hafnium aluminum oxide Hf$_{3}$AlO (space group Cmcm, #63); r2SCAN+rVV10; elongation of the equilibrium crystal shape 1.05; flatness of the equilibrium crystal shape 1.099; largest {hkl} Wulff area fraction 29 %; Wulff-averaged surface energy 2.09 J m⁻²; E$_{f}$ of a 5 nm nanoparticle -1.070 eV/atom; sphericity Ψ of the equilibrium particle shape 0.95
Ta-Ga compound Ta$_{2}$Ga (space group I4/mcm, #140); r2SCAN; ΔH$_{f}$ -0.31 eV/atom
Pd5B (space group P21/c), interstitial H; r2SCAN; E$_{bind}$ (single H interstitial) 0.10 eV; volume occupied by a single inserted H atom 3.8 Å3; Δμ$_{tot}$ of the cell upon incorporation of a single H atom 0.00 μB
Zr3Pt4 (space group R-3); r2SCAN; magnetic moment 0.00 Bohr magnetons per atom
Er$_{2}$AsCl$_{2}$ (space group P$\bar{3}$m1, #164); r2SCAN+rVV10; density 6.48 g/cm³; energy relative to competing phases -17 meV/atom; density of states at the Fermi level 0.23 per eV per atom
yttrium indium oxide Y$_{3}$InO$_{6}$ (space group R$\bar{3}$, #148); PBEsol ΔSCF, scaled to measurement; estimated lowest 4f→5d absorption energy of Ce³⁺ 3.19 eV
stannite CCdTS; r2SCAN; computed minimum direct energy gap 0.29 eV; vs expt.: band gap = 1.37 eV
Nb-Mo compound Nb$_{3}$Mo (space group P4/mmm, #123); r2SCAN; bulk modulus 196 GPa; vs expt.: Nb0.75Mo0.25 (alloy, Im-3m): bulk modulus = 188.8 GPa (298 K, ultrasonic pulse superposition)
Ni2CuIn (space group Fm-3m); r2SCAN; V/N 12.9 Å³/atom
X2-Y2SiO5 (space group C2/c), Sb on Si's site; the study of a defect (r2SCAN, along one configuration coordinate); defect luminescence FWHM at room temperature 0.73 eV; HR factor of the defect 27.2
Zr-Au-Al compound ZrAuAl$_{2}$ (space group P4/mmm, #123), (2 1 2) slab; r2SCAN; vacuum work function 4.13 eV
Ti$_{2}$TlC MAX phase; PBEsol; magnetic moment 0.00 Bohr magnetons per atom
Fe$_{4}$CoSiB$_{2}$ (space group I4/mcm, #140); r2SCAN; magnetic moment 1.26 Bohr magnetons per atom; vs expt.: Fe4CoSiB2 (alloy, tetragonal Cr5B3 type, I4/mcm): saturation moment per atom = 0.905 μB (5 K, SQUID magnetometry)
Zn$_{2}$Ge$_{2}$SbP$_{3}$ (space group C2, #5); a search for surface states (r2SCAN) (remark: may differ on a face or cut of like energy); semilocal-DFT surface bandgap 0.54 eV
Cu$_{2}$Ga$_{2}$Te$_{3}$S (space group C2, #5); a search for surface states (r2SCAN) (remark: may differ on a face or cut of like energy); computed energy depth to which empty surface states extend into the bandgap 0.00 eV; computed extent of occupied surface states into the band gap 0.00 eV; computed total extent of surface states into the band gap 0.00 eV
monoclinic lanthanum oxyorthosilicate; r2SCAN; mean linear thermal expansion coefficient at room temperature within the full quasi-harmonic approximation (r2SCAN) 5.9 ×10⁻⁶ K⁻¹; absolute ratio of negative- to positive-Grüneisen mode contributions to thermal expansion at room temperature, calculated with r²SCAN 13 %; lowest linear thermal expansion coefficient in any direction at room temperature (r2SCAN) -1.7 ×10⁻⁶ K⁻¹; largest principal value of the r²SCAN thermal expansion tensor at room temperature 11.0 ×10⁻⁶ K⁻¹
Cd$_{2}$SnGeP$_{4}$ (space group I$\bar{4}$, #82); evGW0 from r2SCAN; smallest direct gap from eigenvalue self-consistent GW0 1.49 eV
TbPt2Cu3 (0001) (space group #191), sites: 2; RPA, on RPBE's structures; CO adsorption energy (RPA) -1.18 eV
cubic ETO; r2SCAN+rVV10; density 7.00 g/cm³; energy relative to competing phases 16 meV/atom; cohesive energy per atom 6.70 eV/atom; density of states at the Fermi level 0.26 per eV per atom; vs expt.: density = 6.952 g/cm³ (perovskite type, X-ray cell volume)
Ag-In compound Ag$_{4}$In (space group Pnma, #62); r2SCAN; modulus of rigidity 23 GPa; Young's modulus E 63 GPa
wurtzite zinc(II) oxide, (10$\bar{1}$0) slab; r2SCAN+rVV10; γ$_{surf}$ 1.30 J m⁻²
Ba3Ru2IrO9 (space group R-3m), neutral O vacancy; r2SCAN; vacancy-induced Δμ$_{tot}$ 0.16 μB
In$_{31}$NbTe$_{16}$Se$_{32}$ (space group Cm, #8); r2SCAN+rVV10; density 5.04 g/cm³; energy relative to competing phases 37 meV/atom; cohesive energy per atom 3.26 eV/atom
Sc4Te2Se (space group R-3m); r2SCAN; elongation of the equilibrium crystal shape 1.18; flatness of the equilibrium crystal shape 1; Wulff-averaged surface energy 0.362 J m⁻²; E$_{f}$ of a 5 nm nanoparticle -1.101 eV/atom; sphericity Ψ of the equilibrium particle shape 0.80
niobium diphosphide (space group C2/m, #12); r2SCAN; computed electronic band gap 0.00 eV
scandium indium sulfide ScIn$_{2}$S$_{4}$ (space group R$\bar{3}$m, #166); rev-vdW-DF2; computed electronic band gap 0.00 eV
tetragonal spinel nickel rhodite; r2SCAN; maximum local moment m$_{max}$ 1.48 μB; μ_0M_s 0.00 T; energy gain of the FM state over the most stable alternative spin configuration -9 meV per magnetic atom
cobalt tin germanide Co$_{3}$Sn$_{5}$Ge (space group C2/m, #12); r2SCAN; magnetic moment 0.21 Bohr magnetons per atom
RbGe$_{3}$NbO$_{9}$ (space group P$\bar{6}$c2, #188); the study of doping limits (r2SCAN, against HSE06's band edges); p-type doping limit above the VBM 2.02 eV
lithium niobium oxide Li$_{2}$Nb$_{4}$O$_{11}$ (space group C2/c, #15); DD-r2SCANH with spin-orbit coupling; computed electronic band gap 4.61 eV
gadolinium tantalum niobium oxide Gd$_{12}$Ta$_{3}$NbO$_{28}$ (space group C2/m, #12); r2SCAN (remark: the magnetic order is undecided); maximum local moment m$_{max}$ 6.88 μB; μ_0M_s 0.55 T; energy gain of the FM state over the most stable alternative spin configuration -3 meV per magnetic atom
LiCr(PO4)F (space group P-1); r2SCAN+U (remark: the magnetic order is undecided); magnetic moment 0.38 Bohr magnetons per atom